Calculated properties

When monoclinic Sr2(CO3)(SO3) (Pm, #6) is calculated with r2SCAN, the ΔE_f is -2.39 eV per atom. When rhombohedral calcium uranate is calculated with HSE06, the computed smallest direct band-gap energy E_g,dir is 4.16 eV. We ran r2SCAN+rVV10 on monoclinic AgAuO3 (Cc, #9) and found that its total magnetic moment per atom is 0.00 μB/atom. We ran r2SCAN+rVV10 on tetragonal AcCuSb2 (P4/nmm, #129) and found that its total magnetic moment per atom is 0.00 μB/atom. We ran PBEsol on tetragonal LiVP (P4/nmm, #129) and found that its total magnetic moment per atom is 0.00 μB/atom. We ran r2SCAN on orthorhombic Sr3Hf2(CN2)7 (C222_1, #20) and found that its maximum zone-center phonon frequency without the nonanalytic correction is 2253 cm⁻¹, its frequency of the strongest IR mode between 1800 and 2500 cm⁻¹ is 2076 cm⁻¹, its relative contribution of the most intense infrared peak in the range 1800–2500 cm⁻¹ to the total intensity of the whole spectrum is 37 %, its I_IR of the most intense line in the range 1800–2500 cm⁻¹ is 17920 km/mol per formula unit and its volume-normalized sum of IR mode intensities from 1800 to 2500 cm⁻¹ is 89.96 km/mol per Å³. We ran HSE06 on monoclinic CsC2O2 (C2/m, #12) and found that its computed smallest direct band-gap energy E_g,dir is 4.29 eV. We ran isotropic Eliashberg theory in PBEsol on cubic LiScZrRu (F-43m, #216) and found that its superconducting critical temperature T_c from the isotropic Eliashberg equations is 0.4 K. When calcite-type AlBO3 (R-3c) is calculated with r2SCAN, the electronic dielectric constant is 3.04. We ran r2SCAN on Cs2VSbO6 (P21/m) and found that its calculated density is 4.60 g/cc, its decomposition energy ΔE_d (compound minus competing phases) is -9 meV atom⁻¹ and its crystal binding energy relative to isolated atoms is 4.74 eV per atom. We ran r2SCAN+U on trigonal Li5VO2F4 (P-3m1, #164) (remark: the magnetic order is undecided) and found that its total magnetic moment per atom is 0.00 μB/atom. We ran r2SCAN+rVV10 on monoclinic Hg2Zn3(CN)4Cl2 (Cm, #8) (remark: without LO-TO splitting) and found that its highest-frequency Γ mode without LO–TO splitting is 2280 cm⁻¹. When orthorhombic NbO2I (Ama2, #40) is calculated with r2SCAN+rVV10, the calculated density is 5.42 g/cc, the decomposition energy ΔE_d (compound minus competing phases) is -20 meV atom⁻¹ and the crystal binding energy relative to isolated atoms is 5.71 eV per atom. When beta-NaFeO2-type cadmium germanium nitride is calculated with r2SCAN, the calculated density is 6.74 g/cc, the decomposition energy ΔE_d (compound minus competing phases) is -7 meV atom⁻¹ and the crystal binding energy relative to isolated atoms is 3.74 eV per atom. We ran r2SCAN on rhombohedral Ag4Tl3 (R-3m, #166) and found that its calculated density is 10.90 g/cc, its decomposition energy ΔE_d (compound minus competing phases) is 104 meV atom⁻¹, its crystal binding energy relative to isolated atoms is 2.43 eV per atom and its DOS at the Fermi level is 0.28 per eV per atom. We ran r2SCAN on orthorhombic Hg2BrCl (Pnma, #62) and found that its ΔE_f is -0.61 eV per atom. When tetragonal Rb2Mg2HF5 (P4/mmm, #123) is calculated with r2SCAN, the ΔE_f is -3.00 eV per atom. When orthorhombic SrGa2O4 (strontium gallate) (Cmcm, #63) is calculated with r2SCAN, the calculated density is 6.20 g/cc and the crystal binding energy relative to isolated atoms is 4.99 eV per atom. When cotunnite-type barium bromochloride is calculated with r2SCAN+D3, the ΔE_f is -2.83 eV per atom. We ran r2SCAN with spin-orbit coupling on tetragonal BaPt3Ge (P4mm, #99) and found that its mean spin-splitting energy ⟨ΔE⟩ at E_F (r²SCAN) is 157 meV. When rhombohedral CaMgTi2O6 (R3, #146) is calculated with r2SCAN, of the electrons alone, at long wavelengths, the real part of the refractive index is 2.207 and the linear birefringence is 0.113. We ran r2SCAN+rVV10 on Li2IrTlH6 (P-31m) and found that its ΔE_f is -0.28 eV per atom. We ran isotropic Eliashberg theory in PBEsol on cubic TaNb (Pm-3m, #221) and found that its superconducting critical temperature T_c from the isotropic Eliashberg equations is 10.7 K. When tetragonal Ag2PdCl4 (silver tetrachloropalladate) (P4/mmm, #123) is calculated with r2SCAN, the calculated density is 4.87 g/cc, the decomposition energy ΔE_d (compound minus competing phases) is 59 meV atom⁻¹ and the crystal binding energy relative to isolated atoms is 2.74 eV per atom. We ran r2SCAN on tetragonal Cu2HgSiSe4 (I-42m, #121) and found that its electron DOS mass is 0.06 m0, its smallest principal value of the conduction-band effective mass tensor is 0.07 m0, its m*_e along the heaviest axis is 0.08 m0, its splitting between the lowest and next conduction bands at the conduction band minimum is 1.84 eV, its hole density-of-states effective mass is 1.62 m0 and its hole effective mass in the lightest direction is 0.75 m0. We ran HSE06 on Li5VOF5 (P4/mmm) and found that its total magnetic moment per atom is 0.00 μB/atom. When MgInCl3 (Pnma) is calculated with r2SCAN+rVV10, the ΔE_f is -1.74 eV per atom. We ran r2SCAN on orthorhombic RhIrO4 (Cmmm, #65) and found that its calculated density is 9.47 g/cc, its decomposition energy ΔE_d (compound minus competing phases) is -8 meV atom⁻¹, its crystal binding energy relative to isolated atoms is 4.97 eV per atom and its DOS at the Fermi level is 0.43 per eV per atom. We ran r2SCAN, from the optical spectrum on palladosilicide (palladium silicide) (wavelength: 633, thickness: 10) and found that its ħω_p (Drude) is 4.51 eV. In the lab, Pd2Si (P-62m) shows a plasma energy of 2.8 eV (Drude fit to optical constants). We ran PBEsol, Reuss's bound at 300 K on ZrNiBi (F-43m) and found that its Reuss lower bound on the bulk modulus at T = 300 K from GGA-PBEsol is 110 GPa. When Cu2W2O6Se (Fd-3m) is calculated with r2SCAN, the ΔE_f is -1.60 eV per atom. When RbIr4Ge3 (P4/mmm) is calculated with r2SCAN, the total magnetic moment per atom is 0.00 μB/atom.